Q: What does r2SCAN give for InGa₅As₆ [No. 156]?
A: The shear modulus (VRH average) is 42.53 GPa, the isotropic Young's modulus in the Voigt–Reuss–Hill (VRH) scheme is 105.8 GPa, the c11 is 129.7 GPa, the c12 is 43.52 GPa and the c13 is 28.59 GPa.

Task: estimate the PET-OMat-S (machine-learned potential) result for epsilon-FeSi-type nickel monosilicide (+1% uniaxial strain along [001]).
Answer: strain energy 0.341 meV/atom and uniaxial stress (tension positive) 0.846 GPa

Q: What does PBEsol give for TaOs₂Al [No. 225]?
A: The wavenumber of the lowest-lying optical phonon at the Brillouin zone centre (negative if imaginary) is 163.4 cm⁻¹.

Task: estimate the GFN1-xTB (tight binding) result for InGa₅N₆ [No. 8] (+3% uniaxial strain along [001]).
Answer: strain energy 5.965 meV/atom and uniaxial stress (tension positive) 4.665 GPa

Task: estimate the PBE result for Ca2BiVO6 [I4/m].
Answer: formation enthalpy -2.23 eV atom⁻¹

Q: What does r2SCAN give for quicksilver [No. 191] (+0.8% uniaxial strain along [0001])?
A: The V/N is 27.5 Å3/atom.
In the lab, unstrained Hg (P21/c) shows a volume of 45.13 Å³/atom (diffraction).

Task: estimate the LDA result for Sb2Se3 [C2/m].
Answer: V/N 25.6 Å3/atom
In the lab, Sb2Se3 (Pnma) shows a volume of 27.09 Å³/atom (diffraction).

Q: What does PET-OMat-S (machine-learned potential) give for cadmium monoxide [No. 216] (+0.75% biaxial strain in the (001) plane) (remark: without LO-TO splitting)?
A: The top zone-centre optical mode is 317 cm⁻¹.
In the lab, unstrained CdO (rocksalt, Fm-3m) shows a highest zone-centre phonon of 262 cm⁻¹ (infrared measurements).